We ran DFT-r2SCAN on wurtzite gallium phosphide in P6_3mc and found that its computed bandgap is 1.81 eV. As measured, GaP (P63mc) has a band gap of 2.19 eV (nanostructure, film, 10 K, photoluminescence excitation).